Simulation summary

selenium-doped Al48N48 subjected to +1% strain; r²SCAN (Freysoldt); ε(+/−) depth: -0.0126 eV; effective U: 0.590 eV
CdBi2O6 [P-31m]; r²SCAN; volume: 14.1 Å³ per atom; vs experimental value: CdBi2O6 (P321): volume 13.93 Å³/atom (diffraction)
solid solution of 5 mol% GaP in GaAs, Zn-doped at a level of 10^16 cm⁻³, grown under hydrogen (10^−2 bar, 700 °C, anion share 0.2) and thermally annealed at 500 °C; r²SCAN; acceptor depth: 0.0233 eV; supersaturation in energy terms: -1.21 eV
CaB2C2 [I4/mcm], (001) surface; r²SCAN+rVV10; surface energy σ: 1.57 J m-2
Hg4Hf6C5 [R-3m]; r²SCAN; elongation of the equilibrium morphology: 1; formation energy of a 5 nm nanoparticle: -0.596 eV per atom
IrHoSi [Pnma]; r²SCAN; formation energy: -1.17 eV per atom
Ba3BiO [Pm-3m], (110) surface; GGA-PBE; work function φ: 2.36 eV
ZnCdTe2 [I-42d]; r²SCAN; calculated density: 5.67 g/cm3; ΔE vs. competing phases: 4 meV per atom; atomization energy per atom: 2.33 eV per atom
Pd9B [R-3]; r²SCAN; volume: 14.3 Å³ per atom
Dy5Tl3 [I4/mcm], no spin; r²SCAN; formation energy: -0.45 eV per atom
CeZrReOs3 [P-3m1], (0001) surface; GGA-PBE; work function φ: 2.59 eV
lanthanum dihydride [P-3m1]; r²SCAN+rVV10; formation energy: -0.40 eV per atom; vs experimental value: LaH2 (Fm-3m): formation enthalpy -49.6 kcal/mol (dissociation pressure)
EuO [Fm-3m]; HSE06; theoretical E_g^dir: 0.35 eV; calculated density: 8.30 g/cm3; vs experimental value: band gap 1.12 eV (between 4f and 5d states), density 8.21 g/cm³
NiHf2(101) slab [I4/mcm], without spin polarization; r²SCAN; work function φ: 3.69 eV
Al6ReH [Cmcm], without spin polarization; r²SCAN; calculated density: 5.08 g/cm3; atomization energy per atom: 4.06 eV per atom; DOS at the Fermi level: 0.253 per eV per atom
BaBr2O3 [Cmc21]; r²SCAN; volume: 23.3 Å³ per atom
double perovskite ErBa2SbO6; r²SCAN; formation energy: -2.98 eV per atom
LuSrTlO4 [Pnma]; r²SCAN+rVV10; magnetization M: 0.00 μ_B/atom
Rh4LaCsGe4 [P4/mmm]; r²SCAN; volume: 22.0 Å³ per atom
B2SeS [C2/m]; HSE06; theoretical E_g^dir: 2.91 eV
surface of HO–Si–NH–Si(O)–NH2 dimers subjected to a strain of −1%; GGA-PBE; strain plus steric repulsion energy: 0.35 eV per dimer
KAlGe2O6 [C2/c]; a learned potential, which relaxed it where DFT didn't; V (MLIP-relaxed): 11.60 Å³ per atom; ML-potential formation energy at its own relaxed geometry: -2.390 eV per atom; energy above hull after MLIP-only relaxation: 48 meV per atom
PbVO3Cl [P21/c], no spin; r²SCAN+rVV10; volume: 15.4 Å³ per atom
Hf4NS [P63/mmc], (10-11) surface; r²SCAN; surface energy σ: 2.01 J m-2